r2SCAN+D4 predicts that Si5Se6 (R-3m) has a computed band gap of 0.0 eV.
DD-RSH-CAM with spin-orbit coupling gives Ba2InSbO6 (Fm-3m) a computed band gap of 4.0 eV.
DFT-HSE06 predicts that K2NiF4-type barium orthoplumbate has a computed band gap of 2.4 eV. In experiments on it, the band gap is 1.7 eV (tetragonal, powder).
r2SCAN+U predicts that NaRu2V3O12 (P-1) has a computed band gap of 0.5 eV.
DFT-HSE06 predicts that ordered Mg0.5Zn0.5S (Pna21) has a computed band gap of 4.1 eV.
DFT-HSE06 predicts that KPrTe2 (R-3m) (remark: 4f levels left out) has a computed band gap of 1.9 eV.
DFT-HSE06 gives γ-indium sesquiselenide a computed band gap of 1.9 eV. When it is measured, the band gap is 1.81 eV (γ).
G0W0 with spin-orbit coupling predicts that Al2GeSe (P-4m2) has a computed band gap of 1.4 eV.
DFT-r2SCAN predicts that Ta3SiC2 (P63/mmc) has a computed band gap of 0.0 eV.
r2SCAN+rVV10 gives NbCrGe (P-62m) (nonmagnetic calculation) a computed band gap of 0.0 eV.
DFT-HSE06 gives ordered In0.875Ga0.125P (F-43m) a computed band gap of 1.4 eV.
DFT-HSE06 predicts that AgCd2InSe4 (I-42m) has a computed band gap of 1.2 eV.
DFT-r2SCAN predicts that ZrAuZn2 (Cmcm) has a computed band gap of 0.0 eV.
HSEsol predicts that Al2SnTe (I-42d) has a computed band gap of 1.6 eV.
DFT-r2SCAN predicts that Sr2ScSbO6 (P21/c) has a computed band gap of 4.5 eV.
DFT-HSE06 predicts that InGeTe3 (P-31m) has a computed band gap of 0.7 eV.
r2SCAN+rVV10 predicts that AgMg2GaTe4 (I-42m) has a computed band gap of 1.8 eV.
DFT-HSE06 gives ZnIn2SnO6 (Ibca) a computed band gap of 2.7 eV.
DFT-HSE06 gives Cs2Cu2ZrSe4 (C222) a computed band gap of 2.6 eV.
HSE06 with spin-orbit coupling gives BeHCl (Cmc21) a computed band gap of 6.8 eV.
DD-RSH-CAM with spin-orbit coupling gives chalcopyrite MgSnAs2 a computed band gap of 1.4 eV.
G0W0 with spin-orbit coupling predicts that ZnAlAsSe (R3m) has a computed band gap of 2.7 eV.
DFT-r2SCAN gives inverse perovskite La3SnN a computed band gap of 0.0 eV.
TASK gives K2La2Ti3O10 (I4/mmm) a computed band gap of 3.0 eV. Experimentally, it has a band gap of 3.6 eV.